Simulation summary

With HSEsol, we obtain for C1b MnNiSb a Mn spin moment of 4.09 Bohr magnetons and a Ni spin moment of 0.10 Bohr magnetons. Measurements on it find an ordered moment of 3.79 μB (for Mn, 15 K, polarized neutron scattering) and an ordered moment of 0.19 μB (for Ni, 15 K, polarized neutron scattering).

With HSEsol, we obtain for Mn2ZnAs2 in P-3m1 a Mn spin moment of 4.18 Bohr magnetons.

With rev-vdW-DF2, we obtain for Mn3Sn in P63/mmc a Mn spin moment of 2.41 Bohr magnetons. Experiment gives it an ordered moment of 3 μB (for Mn, by neutron diffraction).

Calculations on blythite (Mn5Si3O12) with PBE+U yield a Mn spin moment of 4.40 Bohr magnetons.